{"compound": "ordered ReS1.25Se0.75", "space_group": "Cm", "method": "PBE+D3(BJ)", "E_f [eV/atom]": -0.37}
{"compound": "ScSbSeTe2", "system": "2D form", "method": "GGA-PBEsol", "remark": "doubtful", "conduction-band effective mass [mₑ]": 0.33}
{"compound": "niobium rhenium sulfide NbReS4", "system": "2D form", "method": "HSE", "ionization potential (IP) [eV]": 4.30}
{"compound": "hcp Mg", "space_group": "P63/mmc", "system": "at 0.5 GPa", "method": "GGA-PBE", "cell volume per atom [Å³/atom]": 22.6, "lab value": "Mg (P63/mmc) at ambient pressure: volume 23.24 Å³/atom (diffraction)"}
{"compound": "MgSn3S4", "space_group": "Pmm2", "system": "at 4.5 GPa", "method": "revTPSS", "computed bandgap [eV]": 0.00}
{"compound": "nickel thallium telluride Ni3TlTe3", "space_group": "P63/m", "method": "LDA", "computed bandgap [eV]": 0.00}
{"compound": "ordered NiSi0.25Ge0.75", "space_group": "Pm", "system": "+2% [001] uniaxial strain, lateral dimensions fixed", "method": "GGA-PBEsol", "average nearest-neighbor distance ⟨dNN⟩ [Å]": 2.320, "shortest Si–X distance (X in the first shell) [Å]": 2.269, "distance from Si to its farthest first-shell neighbor [Å]": 2.453}
{"compound": "CoNiSi2", "space_group": "P21", "method": "r²SCAN", "DOS within ~0.2 eV of EF [states/eV per atom]": 0.384}
{"compound": "4H-MnSrO3", "method": "LAK", "remark": "not the ground state; doubtful: it includes the strain energy of another functional's geometry", "E_f [eV/atom]": -2.62}
{"compound": "cubic AlLaO3", "space_group": "Pm-3m", "method": "GGA-PBEsol", "E_f [eV/atom]": -3.45, "lab value": "AlLaO3 (perovskite, R-3c): formation enthalpy -3.7345 eV/atom (298 K)"}
{"compound": "ordered MnS0.5Te0.5", "space_group": "P3m1", "method": "GGA-PBEsol", "remark": "not the ground state", "frequency of the lowest Γ-point optical mode (negative values denote imaginary frequencies) [1/cm]": 43.04}
{"compound": "vanadium tin sulfide VSn2S6", "space_group": "P-3m1", "system": "at 1 GPa", "method": "LDA", "spin polarisation near the Fermi level [%]": 76.13, "maximum spin magnetic moment on a single atom [μ_B]": 1.371}